| compound | space group | system | functional | remark | result | observed |
|---|---|---|---|---|---|---|
| tetragonal PdLa$_{3}$Ba | I4mm | - | r2SCAN | - | formation energy per atom -0.1 eV atom⁻¹ | - |
| cristobalite-type PNO | I2$_{1}$2$_{1}$2$_{1}$ | +2% equibiaxial strain in (010), other strain components zero | PET-MAD-S 1.6 (machine-learned potential) | without LO-TO splitting | highest optical phonon frequency at Γ 1262 cm^-1 | - |
| TaGe | Cmcm | - | PBEsol | doubtful | average v$_{F}$ 3.761 10⁵ m/s | - |
| Ge2Si5C | Amm2 | - | r2SCAN+SOC | - | atomic volume 18 Å³/atom | - |
| 4H-SiC | - | ε$_{biax}$ = +1.5% in the (10-10) plane | PBEsol | - | elastic strain energy 7.527 meV/atom; average in-plane stress (σ$_{xx}$ + σ$_{yy}$)/2 (tensile > 0) 7.851 GPa | - |
| orthorhombic Ga$_{4}$Pt$_{2}$CaSr | Amm2 | - | TPSS | - | density of states within about 0.2 eV of the Fermi energy 0.428 states/eV per atom | - |
| orthorhombic Co$_{2}$Gd$_{2}$Si$_{5}$Ge | Amm2 | - | PET-OMat-S (machine-learned potential) | without LO-TO splitting | highest optical phonon frequency at Γ 402 cm^-1 | - |
| tetragonal CdAu$_{2}$SiTe$_{4}$ | I-42m | - | PBEsol | - | bulk modulus 55 GPa | - |
| tetragonal Mn$_{2}$Sr$_{2}$OTe$_{2}$F$_{2}$ | I4/mmm | - | HSE06 | - | theoretical band gap 2.4 eV | - |
| monoclinic NbTlO$_{4}$ | P2/c | - | SevenNet-0+D3(BJ) (machine-learned potential) | - | bulk modulus 132 GPa | - |
| tetragonal TiSe$_{2}$ | P4$_{2}$/mnm | - | SCAN | - | atomic volume 23 Å³/atom | TiSe2 (P-3m1): volume = 21.80 Å³/atom (diffraction) |
| RhCu | P4/nmm | - | HSE06 | doubtful: it includes the strain energy of another functional's geometry | formation energy per atom 0.0 eV atom⁻¹ | - |
| MgZn5S4Se2 | P3m1 | +2% biaxial strain in the (0001) plane, other dimensions held | PBEsol | - | total (electronic + ionic) dielectric constant 10 | - |
| tetragonal V$_{3}$Ti | P4/mmm | with the lattice vectors of TiNb$_{3}$ | r2SCAN | doubtful | average nearest-neighbor distance ⟨d$_{NN}$⟩ 2.844 Å; mean V-site bond distance (CN = 8) 2.844 Å | - |
| monoclinic RbCsBr$_{4}$ | C2/m | - | SG4 | - | Hill shear modulus 2.85 GPa; Young's modulus E in the Hill approximation 7.70 GPa; highest Γ-point phonon frequency of the simulation cell 214.7 cm^-1; formation energy referenced to the C2/m phases of CsBr$_{2}$ and RbBr$_{2}$ 1.899 meV/atom; Hill-averaged Poisson ratio 0.351; speed of sound (longitudinal, polycrystalline) 1.915 km/s | - |
| hexagonal AlGaLa | P6$_{3}$/mmc | - | HSE06 | without LO-TO splitting | highest optical phonon frequency at Γ 336 cm^-1 | - |